Simulation summary

With DFT (PBEsol), we obtain for MnFePtNi9 (Amm2) a calculated band gap Eg of 0.00 eV. With PBE0@PBE, we obtain for an isolated sheet of WMoSe2Te2 (Pm) (2-layer) a calculated band gap Eg of 2.22 eV. With DFT (PBEsol), we obtain for AgCu2(10-10) surface (P-3m1) (film 4.7 angstroms in thickness) a calculated band gap Eg of 0.00 eV. With DFT (PBE), we obtain for molybdenum mononitride(11-20) surface (P63/mmc) (film 4.2 angstroms in thickness) a calculated band gap Eg of 0.00 eV. Experiment gives bulk MoN (phase not stated) a band gap of 0 eV (a metal, no gap). Calculations on ZrGeSi(110) surface (F222) (film 6.6 angstroms in thickness) with DFT (PBE) yield a calculated band gap Eg of 0.00 eV. With DFT (PBEsol), we obtain for TaW2 (Fmmm) a calculated band gap Eg of 0.00 eV. With DFT (PBEsol), we obtain for Ni2GeSi(001) surface (P21) (film 4.6 angstroms in thickness) a calculated band gap Eg of 0.00 eV. With HSE06+D3(BJ), we obtain for SnSiO4 (Pmn21) a calculated band gap Eg of 3.49 eV. With DFT (PBE), we obtain for Ge2N2O(010) surface (Cmc21) (film 5.8 angstroms in thickness) a calculated band gap Eg of 1.54 eV. With GW (G₀W₀@PBEsol), we obtain for Li8SeS3 (Pm-3m) a calculated band gap Eg of 4.59 eV. Calculations on GeSb (Fm-3m) with DFT (PBE) yield a calculated band gap Eg of 0.00 eV. With hybrid DFT (HSE06), we obtain for an isolated sheet of platinum disulphide (P-3m1) (2-layer) a calculated band gap Eg of 1.39 eV. Experiment gives PtS2 (1T layered, P-3m1) a band gap of 1.03 eV (few layers, film, 3.8 nm, 77 K, STS). With mBJ, we obtain for Cd4Se3Te (Amm2) a calculated band gap Eg of 1.46 eV. With hybrid DFT (HSE06), we obtain for WMoS2Se2 (P-6m2) a calculated band gap Eg of 1.38 eV. Experiment gives WMoS2Se2 (alloy, P63/mmc) an optical gap of 1.74 eV (nanostructure, UV-Vis absorbance). Calculations on w-boron nitride(11-20) surface (film 12.8 angstroms in thickness) with DFT (r2SCAN) yield a calculated band gap Eg of 4.57 eV. As measured, bulk BN (phase not stated) has a band gap of 6.4 eV (300 K, indirect). Calculations on CdHgS2 (P3m1) with hybrid DFT (HSE06) yield a calculated band gap Eg of 1.22 eV.